{"compound": "PbNi3", "space_group": "Pm-3m", "method": "hybrid DFT (HSE06)", "calculated band gap [eV]": 0.0}
{"compound": "Pb2Sn2SeTe3", "space_group": "R3m", "system": "+0.5% biaxial strain in the (0001) plane", "method": "r²SCAN+SOC", "calculated band gap [eV]": 0.4}
{"compound": "Ge3Si", "space_group": "R3m", "system": "+2% biaxial strain in the (0001) plane, other dimensions held", "method": "hybrid DFT (HSE06)", "calculated band gap [eV]": 0.7}
{"compound": "NiMg2N2", "space_group": "Fmmm", "method": "hybrid DFT (HSE06)", "calculated band gap [eV]": 2.1}
{"compound": "ZrSrAsPO8", "space_group": "Cm", "method": "DD-r²SCANH+SOC", "calculated band gap [eV]": 7.6}
{"compound": "CdSr2TeO6", "space_group": "Fm-3m", "method": "r²SCAN0", "calculated band gap [eV]": 4.5, "lab value": "CdSr2TeO6 (P21/c): band gap 3.8 eV (powder, diffuse reflectance)"}
{"compound": "RuGe2", "space_group": "C2/m", "system": "at 15 GPa", "method": "MGGAC", "calculated band gap [eV]": 0.0}
{"compound": "ordered Cd0.8Zn0.2S0.2Te0.8", "space_group": "R3m", "system": "-0.5% biaxial strain in the (11-20) plane", "method": "DFT (r2SCAN)", "calculated band gap [eV]": 0.8}
{"compound": "ordered AlAs0.5Sb0.5", "space_group": "R3m", "method": "CAM-B3LYP", "calculated band gap [eV]": 3.8}
{"compound": "Al3Ru2Ti", "space_group": "P4/mmm", "method": "HISS", "calculated band gap [eV]": 0.0}
{"compound": "As2S3", "space_group": "Pnma", "method": "rVV10", "calculated band gap [eV]": 1.0, "lab value": "As2S3 (monoclinic alpha (orpiment), P21/c): band gap 2.7 eV (optical absorption)"}
{"compound": "MgB2O4", "space_group": "Cccm", "method": "B3LYP", "calculated band gap [eV]": 7.8}